{"compound": "bcc Cr", "system": "6 GPa", "experimental value": "Cr (Im-3m) at ambient pressure: volume = 11.99 Å³/atom (diffraction)", "method": "MEAM (force field)", "average volume per atom [Å³ per atom]": 11.6}
{"compound": "Au2AgSn", "space_group": "P-6m2", "method": "PBEsol", "remark": "doubtful", "a [Å]": 4.214, "c-axis lattice parameter [Å]": 5.498, "mean NN distance [Å]": 2.754}
{"compound": "ceria (CeO2)", "space_group": "Fm-3m", "system": "at 10 GPa", "experimental value": "CeO2 (Fm-3m) at ambient pressure: thermal conductivity = 12.1 W/(m K) (ceramic, 99+% pure, density 7.0 g/cm3)", "method": "PBEsol", "lowest q = 0 optical phonon frequency ν_opt (minus sign if imaginary) [cm^-1]": 317.8, "mean phonon thermal conductivity κ_ph at a temperature of 300 K [W/mK]": 27.97, "κ_l,avg (300 K, no isotope scattering) [W/mK]": 28.06}
{"compound": "GaAlN2", "space_group": "P4/mmm", "method": "PBEsol", "density [g/cm³]": 5.834, "mean NN distance [Å]": 2.070, "a [Å]": 2.927, "c-axis lattice parameter [Å]": 4.143, "mean Ga-site bond distance (CN = 6) [Å]": 2.070}